First-principles data

formula	space group	case	method	V/N [Å^3/atom]	experimental value
In6P3SbAs2	C2/m, monoclinic	-	HISS+SOC	22.2	-
rock-salt burnt lime	Fm-3m, cubic	-	rev-vdW-DF2	14.0	volume = 13.92 Å³/atom (300 K, diffraction)
MgHgSn2AsP3	P1, triclinic	-	r2SCAN	25.9	-
InGa2AlP3Sb	Cm, monoclinic	-	GFN1-xTB (tight binding)	23.8	-
rhombohedral lanthanum aluminium oxide	-	-1.2% axial strain in the [1-100] direction	PET-OMat-S (machine-learned potential)	11.1	unstrained LaAlO3 (R-3c): volume = 11.05 Å³/atom (diffraction)
In2Ga2PSb3	P3m1, trigonal	-	r2SCAN	29.8	-
MnCuGa	P6_3/mmc, hexagonal	-	PBEsol	12.7	-
Cd3PFI2	Pm, monoclinic	-	HSE06	33.2	-
Na2LiInBr2Cl4	P1, triclinic	-	PET-MAD-S 1.6 (machine-learned potential)	26.4	-
AgCdICl2	Cm	-	PBEsol	28.7	-
Cu2In2Te3S	C2, monoclinic	-	r2SCAN	27.8	-
CaBi2O6	P-31m	-	MACE-MPA-0 (machine-learned potential)	15.4	-
CaNiC2	Amm2, orthorhombic	-	HSE06	12.5	-
Sc3Ru2Pt	P4/mmm, tetragonal	-	SevenNet-0 (machine-learned potential)	17.0	-
KSbTe2	R3m	-	r2SCAN	36.1	-
Ba2SnGe	Amm2, orthorhombic	biaxially strained by +0.75% in the (001) plane	HSE06	36.9	-